Computed values

r2SCAN predicts that B4Y (No. 127) has a cell volume per atom of 10.1 Å³/atom. As measured, B4Y (P4/mbm) has a volume of 10.16 Å³/atom (diffraction).

r2SCAN+rVV10 gives CoTeCl (C2/m) a cell volume per atom of 21.4 Å³/atom.

r2SCAN+rVV10 predicts that a random alloy of CdSnAs0.75P1.25 (I-42d) has a cell volume per atom of 26.2 Å³/atom.

r2SCAN predicts that a randomly substituted solid solution of Cu2HgGe0.467Sn0.533S4 (No. 121) has a cell volume per atom of 20.6 Å³/atom.

r2SCAN gives a random alloy of YMg0.5Zn0.5 (Pm-3m) a cell volume per atom of 25.0 Å³/atom.

r2SCAN predicts that a random alloy of Ca2Ge0.875Si0.125O4 (Pnma) has a cell volume per atom of 14.3 Å³/atom.

r2SCAN gives O11P2W2 (No. 62) a cell volume per atom of 13.2 Å³/atom.

r2SCAN predicts that Cu2O4W (No. 2) has a cell volume per atom of 12.5 Å³/atom. As measured, Cu2O4W (P1) has a volume of 12.58 Å³/atom (diffraction).

r2SCAN+U gives a randomly substituted solid solution of Sr1.5Ba0.5Ti6O13 (No. 12) a cell volume per atom of 12.5 Å³/atom.

r2SCAN gives perovskite SrIrO3 (Pnma) a cell volume per atom of 12.3 Å³/atom.

r2SCAN gives Mg3MoN3 (No. 63) a cell volume per atom of 11.9 Å³/atom.

r2SCAN+rVV10 predicts that O9S2W (No. 14) has a cell volume per atom of 13.4 Å³/atom. Experiment gives O9S2W (P21/c) a volume of 13.77 Å³/atom (153 K, diffraction).

r2SCAN+U gives a random alloy of Y2Mo1.25Ti0.75O7 (I41/a) a cell volume per atom of 12.2 Å³/atom.

r2SCAN+U gives a randomly substituted solid solution of Ni0.625Mg0.375WO4 (No. 13) a cell volume per atom of 10.8 Å³/atom.

r2SCAN predicts that a randomly substituted solid solution of ScNb0.25Ta0.75O4 (No. 13) has a cell volume per atom of 11.6 Å³/atom.

r2SCAN predicts that a randomly substituted solid solution of Zr0.5Sc0.5B12 (No. 225) has a cell volume per atom of 7.8 Å³/atom.

r2SCAN gives tetragonal scheelite BiO4V a cell volume per atom of 12.7 Å³/atom. Measurements on BiO4V (Pbcn) find a volume of 13.46 Å³/atom (diffraction).

r2SCAN gives a random alloy of ZnSn0.875Ge0.125P2 (I-42d) a cell volume per atom of 22.3 Å³/atom.

r2SCAN gives Mn3Sn2 (No. 62) a cell volume per atom of 18.5 Å³/atom.

r2SCAN gives Lu2O6Sr3 (No. 139) a cell volume per atom of 16.4 Å³/atom.

r2SCAN+rVV10 gives C9H6O8Pb2 (No. 2) a cell volume per atom of 10.6 Å³/atom.

r2SCAN+U gives a randomly substituted solid solution of Ni(Ta0.25Sb0.75)2O6 (No. 136) a cell volume per atom of 11.2 Å³/atom.

r2SCAN predicts that CdZnSi2P4 (I-4) has a cell volume per atom of 20.1 Å³/atom.

r2SCAN+rVV10 predicts that C18H12Lu2O14 (No. 2) has a cell volume per atom of 10.4 Å³/atom. In the lab, it shows a volume of 10.74 Å³/atom (295 K, diffraction).